compound & space group & system & experiment & method & remark & result \\
\hline
SnGeSeTe & P4/mmm, tetragonal & - & - & PET-MAD-S 1.6 (machine-learned potential) & - & Voigt–Reuss–Hill shear modulus 28.51 GPa; VRH Young's modulus 71.06 GPa; C11 85.84 GPa; C12 48.19 GPa; C13 9.50 GPa; C33 114.1 GPa \\
BaNaSi4 & P2/m, monoclinic & - & - & PET-OMAD-S (machine-learned potential) & - & wavenumber of the lowest-lying optical phonon at the Brillouin zone centre (negative if imaginary) 92.18 cm-1 \\
B2NP & Cmm2, orthorhombic & external pressure of 3 GPa & - & PBE+D3(BJ) & - & wavenumber of the lowest-lying optical phonon at the Brillouin zone centre (negative if imaginary) 14.33 cm-1 \\
PbSnO2 & P4mm, tetragonal & under uniaxial strain of +0.5% in the [110] direction & - & rev-vdW-DF2 & - & lattice constant a 3.930 Å; c-axis lattice parameter 4.923 Å; density 7.816 g/cm3; mean nearest-neighbour (NN) spacing 2.261 Å; shortest center-to-vertex distance in the Sn coordination polyhedron 2.227 Å; longest Sn bond length in the first coordination shell 2.227 Å \\
MgHgCl2Br2 & Cm, monoclinic & - & - & LDA & doubtful & hole eff. mass (directional harmonic avg.) 0.999 m_0 \\
Ba2ZrSnO6 & Fm-3m, cubic & - & BaZr0.5Sn0.5O3 (alloy, Pm-3m): band gap = 4.2 eV (UV-vis diffuse reflectance at room temperature) & HSE06@PBE & - & theoretical energy band gap 5.97 eV \\
NaRu3Si2 & P6/mmm, hexagonal & - & - & PBEsol & - & electronic density of states near the Fermi level (within about 0.2 eV) 1.014 states/eV per atom; electron spin polarization in an energy window around E_F -3.23 %; max. atomic spin moment m_s 0.467 Bohr magnetons \\
Hf3Mo3CN5 & P3m1, trigonal & - & - & AM05 & - & theoretical energy band gap 0.00 eV \\
CdPtF6 & R-3, rhombohedral & - & - & r2SCAN & - & theoretical energy band gap 2.52 eV \\
Ru2Ir & Immm, orthorhombic & - & - & SCAN & - & electronic density of states near the Fermi level (within about 0.2 eV) 0.933 states/eV per atom; mean Fermi velocity ⟨v_F⟩ 5.968 10⁵ m/s \\
Sr2NiOsO6 & I4/m, tetragonal & - & - & r2SCAN & - & net magnetization 0.40 μ_B/atom \\
Sc2InGaN4 & Cmmm, orthorhombic & - & - & PBE & - & Voigt–Reuss–Hill shear modulus 116.7 GPa; VRH Young's modulus 287.3 GPa \\